Calculations on CaEr<sub>4</sub>Sn<sub>4</sub>Te<sub>11</sub> (P-1) with DFT (r2SCAN) (remark: 4f levels left out) yield a theoretical band gap of 1.41 eV. Calculations on LiTlCl<sub>4</sub> (I-4) with hybrid DFT (HSE06) yield a theoretical band gap of 3.61 eV. Calculations on ordered Hf<sub>0.5</sub>Ti<sub>0.5</sub>Cl<sub>2</sub> (Pmmn) with hybrid DFT (HSE06) yield a theoretical band gap of 1.25 eV. Calculations on scandium aluminum selenide (ScAlSe₃) (Pm) with rev-vdW-DF2 yield a theoretical band gap of 1.43 eV. Calculations on KNa<sub>2</sub>GaO<sub>3</sub> (Pnma) with hybrid DFT (HSE06) yield a theoretical band gap of 4.31 eV. With hybrid DFT (HSE06), we obtain for YBr<sub>3</sub> (yttrium(III) bromide) (P6<sub>3</sub>/mcm) a theoretical band gap of 3.80 eV. Calculations on YBr<sub>4</sub>O(ClO<sub>2</sub>) (P-1) with hybrid DFT (HSE06) yield a theoretical band gap of 2.89 eV. With DFT (r2SCAN), we obtain for SrPbSn (C2/m) a theoretical band gap of 0.00 eV. Calculations on LiCuGa<sub>2</sub>Te<sub>4</sub> (I-4) with DD-r²SCANH with spin-orbit coupling yield a theoretical band gap of 1.67 eV. With hybrid DFT (HSE06), we obtain for TlF (thallium(I) fluoride) (P-43m) a theoretical band gap of 3.22 eV. Calculations on In<sub>3</sub>P<sub>2</sub>SBr (Pmn2<sub>1</sub>) with hybrid DFT (HSE06) yield a theoretical band gap of 1.82 eV. With hybrid DFT (HSE06), we obtain for NbI<sub>3</sub>Cl<sub>2</sub> (Imm2) a theoretical band gap of 2.06 eV. Calculations on YSn<sub>4</sub>O(PO<sub>4</sub>)<sub>3</sub> (P6<sub>3</sub>) with hybrid DFT (HSE06) yield a theoretical band gap of 4.38 eV. Calculations on Tl<sub>3</sub>VS<sub>4</sub> (thallium vanadium sulfide) (I-43m) with r²SCAN+rVV10 yield a theoretical band gap of 2.11 eV. As measured, Tl3VS4 (I-43m) has an optical gap of 1.8 eV (optical transmittance edge). Calculations on KAs<sub>4</sub>O<sub>6</sub>Br (P6/mmm) with hybrid DFT (HSE06) yield a theoretical band gap of 4.31 eV. With hybrid DFT (HSE06), we obtain for Sr<sub>2</sub>ZnP<sub>2</sub> (Pmmn) a theoretical band gap of 1.13 eV. With hybrid DFT (HSE06), we obtain for KNa<sub>2</sub>B<sub>3</sub>O<sub>6</sub> (Cc) a theoretical band gap of 5.98 eV. Calculations on RuO2 (Pa-3) with DFT (r2SCAN) yield a theoretical band gap of 0.00 eV. Experimentally, RuO2 (phase not stated) has a band gap of 0 eV (metallic, no gap). Calculations on Na<sub>2</sub>O<sub>2</sub> (sodium peroxide) (P-62m) with DD-r²SCANH yield a theoretical band gap of 6.83 eV. Calculations on Li<sub>6</sub>TlSi (P4/mmm) with DFT (r2SCAN) yield a theoretical band gap of 0.00 eV. With hybrid DFT (HSE06), we obtain for NaCuSe (P4/nmm) a theoretical band gap of 1.22 eV. With r²SCAN+rVV10, we obtain for HgSnI<sub>2</sub> (P-3m1) a theoretical band gap of 0.07 eV. Calculations on LaTe<sub>3</sub> (lanthanum tritelluride) (Cmcm) with r²SCAN+rVV10 yield a theoretical band gap of 0.00 eV. In the lab, it shows a band gap of 0 eV (a metal, no gap). With hybrid DFT (HSE06), we obtain for NaNbBr<sub>3</sub>Cl<sub>5</sub> (P1) a theoretical band gap of 2.33 eV.